We ran r2SCAN+D3(BJ) on CF5NS2 in P-1 (at 1 GPa) and found that its lattice parameter a is 4.649 Å, its lattice constant b is 7.083 Å, its c-axis length is 7.553 Å, its volumetric mass density is 2.490 g/cm3, its mean distance to the closest neighbouring atom is 1.500 Å and its minimum first-shell distance around N is 1.218 Å. In the lab, CF5NS2 (P-1) shows a = 4.851, b = 7.407, c = 7.946 Å (single crystal, low-temperature single-crystal X-ray diffraction, on the paper's own axes).

When trigonal SnSe in P3m1, trigonal ((0001) in-plane biaxial strain of -1.2%) is calculated with r2SCAN+rVV10, the lattice parameter a is 3.874 Å, the c-axis length is 4.656 Å, the volumetric mass density is 5.425 g/cm3, the mean distance to the closest neighbouring atom is 2.731 Å, the minimum first-shell distance around Sn is 2.731 Å and the d_max from Sn to its first coordination shell is 2.731 Å. In experiments on unstrained SnSe (orthorhombic, Pnma), the density is 6.18 g/cm³.

When rhombohedral Si₄GeSn₃ in R3m, rhombohedral ((0001) in-plane biaxial strain of -1%) is calculated with r2SCAN, the lattice parameter a is 4.102 Å, the c-axis length is 41.47 Å, the volumetric mass density is 4.460 g/cm3, the mean distance to the closest neighbouring atom is 2.488 Å, the minimum first-shell distance around Sn is 2.549 Å and the d_max from Sn to its first coordination shell is 2.708 Å.

When 1T-PtSe₂ in P3̄m1, trigonal is calculated with r2SCAN+rVV10, the lattice parameter a is 3.729 Å, the c-axis length is 5.277 Å, the volumetric mass density is 9.227 g/cm3, the mean distance to the closest neighbouring atom is 2.515 Å and the mean nearest-neighbour (NN) distance of platinum for a coordination number of 6 is 2.515 Å. In experiments on it, a = 3.72, c = 5.06 Å (CdI2 type (C6)) and the density is 9.53 g/cm³.